DFT results

According to HSE06 hybrid DFT, TlSe-type thallium indium disulfide in I4/mcm has a theoretical smallest direct gap of 1.40 eV and a theoretical band gap with SOC of 1.18 eV. In experiments on TlInS2 (monoclinic layered, C2/c), the smallest direct gap is 2.28 eV (300 K, optical measurements) and the band gap is 2.23 eV (300 K, optical measurements).
According to r2SCAN+U, CaMnTi8(PO4)12 in R-3 has a ΔHf of -2.85 eV atom⁻¹.
At the r2SCAN meta-GGA level, MoZn7 in Fm-3m shows a volume of 14.3 Å³ per atom.
At the r2SCAN meta-GGA level, SrCaPt8B2 in P6/mmm shows a volume of 16.4 Å³ per atom.